Calculated properties

Q: What does r2SCAN+rVV10 give for Cs$_{2}$LiAlAsP (C2/m)?
A: The shear modulus is 18 GPa and the Young's modulus is 43 GPa.

Task: estimate the r²SCAN result for the (010) surface of GdY$_{17}$Ga$_{6}$O$_{36}$ (Cm).
Answer: surface energy 2.13 J/m2

Q: What does r²SCAN give for Pt2RhO6 (P42/mnm)?
A: The volume is 10.7 Å³/atom.

Q: What does r²SCAN give for VNiPt (Imm2) (species: O2)?
A: The energy given off on taking up O2 is 7.77 eV per molecule and the mass that the first step takes up as O2 is 2.6 %.

Q: What does the RPA on two polymorphs (on r2SCAN's orbitals) give for LiVF$_{6}$ (P2$_{1}$)?
A: The energy above the other structure by the RPA is 26 meV per atom.

Q: What does r2SCAN+U give for Y$_{7}$Cu$_{16}$MoO$_{32}$ (C2)?
A: The bulk modulus is 181 GPa.

Q: What does PBEsol give for Ba$_{4}$SrGe$_{3}$ (I4/mcm)?
A: The bulk modulus is 27 GPa.

Q: What does r2SCAN+rVV10 give for the (0001) surface of PbAlSbO$_{6}$ (P312)?
A: The semilocal ionisation energy is 8.47 eV and the semilocal electron affinity is 6.35 eV.

Task: estimate the r²SCAN result for Li$_{8}$Zr$_{7}$N$_{12}$ (C2/m).
Answer: magnetic moment 0.00 μB/atom

Q: What does r2SCANh give for Ac4PoTe5 (Pmc21)?
A: The volume is 38.5 Å³/atom.

Task: estimate the r²SCAN result for the (11$\bar{1}$) surface of Li$_{4}$ZnTeO$_{6}$ (C2/m).
Answer: surface energy 0.83 J/m2

Task: estimate the r2SCAN0 result for MgBeAl$_{2}$Si$_{2}$N$_{6}$ (P1).
Answer: calculated least direct gap 7.55 eV, density 3.26 g/cm³ and energy above competing phases 47 meV/atom

Task: estimate the G0W0@r2SCAN result for LaAcN2 (lanthanum actinium nitride) (Cm).
Answer: calculated band gap by G0W0 1.48 eV

Task: estimate the r2SCAN+rVV10 result for Al$_{2}$CS (Pna2$_{1}$).
Answer: magnetic moment 0.00 μB/atom

Measurements on BiRhO3 (Pnma) find a band gap of 1.3 eV (powder, diffuse reflectance).
Q: What does HSE06 give for BiRhO$_{3}$ (R$\bar{3}$)?
A: The calculated band gap is 2.57 eV.

Q: What does r2SCAN+U give for TiV$_{4}$O$_{5}$ (I4/m)?
A: The density is 5.37 g/cm³ and the energy above competing phases is 118 meV/atom.

Task: estimate the r²SCAN result for the (100) surface of BaGd$_{12}$Cu$_{3}$O$_{23}$F (P1) (remark: may be polar).
Answer: surface energy 0.98 J/m2

Task: estimate the r²SCAN result for Ce$_{3}$O (P6$_{3}$22).
Answer: density 7.23 g/cm³, energy above competing phases 144 meV/atom, cohesive energy 5.09 eV/atom and states at Fermi level 1.72 per eV per atom

Q: What does r²SCAN give for CsAl$_{3}$Ge$_{3}$O$_{11}$ (P2$_{1}$)?
A: The bulk modulus is 53 GPa.

Q: What does r²SCAN give for a $\mathrm{H_{i}}$ center in Ta$_{2}$AlB$_{6}$ (P6/mmm)?
A: The binding energy of one added H atom is -2.32 eV, the volume that one added H atom takes up is 5.2 Å³ and the change of the cell's net moment with one H atom added is 0.00 μB.

Task: estimate the HSE06 result for Hg2Mo3I7Br (P-1).
Answer: calculated band gap 2.31 eV

Q: What does r²SCAN give for KBa$_{7}$Bi$_{3}$Se$_{3}$ (R3)?
A: The formation energy is -1.58 eV/atom.

Task: estimate the r²SCAN result for the (10$\bar{1}$7) surface of Nb$_{3}$ReOs (R$\bar{3}$m).
Answer: work function 4.22 eV

Task: estimate the r²SCAN result for mercury titanate (HgTiO$_{3}$) (C2/c).
Answer: formation energy -2.10 eV/atom